Computed values

Q: What does r2SCAN+D3 give for 413 MAX phase Ti4AlN3?
A: The formation energy is -1.69 eV per atom.

Task: estimate the HSE06+D3 result for Fe5Y3O12 [Ia-3d].
Answer: formation energy -2.58 eV per atom
Measurements on it find a formation enthalpy of -4980 kJ/mol (cubic garnet, powder, 298 K, oxide melt drop solution calorimetry).

Task: estimate the DFT-r2SCAN result for ilmenite-type TiMnO3.
Answer: formation energy -2.84 eV per atom
Experiment gives TiMnO3 (R-3) a formation enthalpy of -1355.6 kJ/mol (298 K).

Task: estimate the RPBE result for Na6Si3OS8 [P2_1/c].
Answer: formation energy -1.17 eV per atom

Q: What does r2SCAN, corrected for spin-orbit coupling give for kesterite SnZnCu2S4?
A: The formation energy is -0.57 eV per atom.
In experiments on it, the formation enthalpy is -468 kJ/mol (at 298 K, by reaction calorimetry from simple sulphides).

Task: estimate the MS2 result for CoSn-type PbRh.
Answer: formation energy -0.10 eV per atom
Measurements on PbRh (P6/mmm) find a formation enthalpy of -33 kJ/mol, or -0.171 eV/atom (high-temperature direct synthesis calorimetry).

Q: What does RPBE give for K2B4O7 [P-1]?
A: The formation energy is -2.26 eV per atom.
Experimentally, K2B4O7 (phase not stated) has a formation enthalpy of -796.9 kcal/mol (polycrystal, 298 K, solution calorimetry).

Q: What does revTPSS give for B1 LaTe?
A: The formation energy is -1.67 eV per atom.
In the lab, it shows a formation enthalpy of -279.2 kJ/mol, or -1.447 eV/atom (298 K, Knudsen effusion mass spectrometry).

Q: What does revPBE give for jeppeite (Ti6K2O13) [C2/m]?
A: The formation energy is -2.78 eV per atom.

Q: What does vdW-DF2 give for NbCsB2O6 [Pmn2_1]?
A: The formation energy is -2.81 eV per atom.

Task: estimate the LAK result for α-CsCl.
Answer: formation energy -2.34 eV per atom
In experiments on it, the formation enthalpy is -433 kJ/mol (298 K).

Task: estimate the rev-vdW-DF2 result for monoclinic WZnO4.
Answer: formation energy -2.08 eV per atom
In experiments on WZnO4 (P2/c), the formation enthalpy is -1273.8 kJ/mol, or -2.2003 eV/atom (monoclinic, 298 K).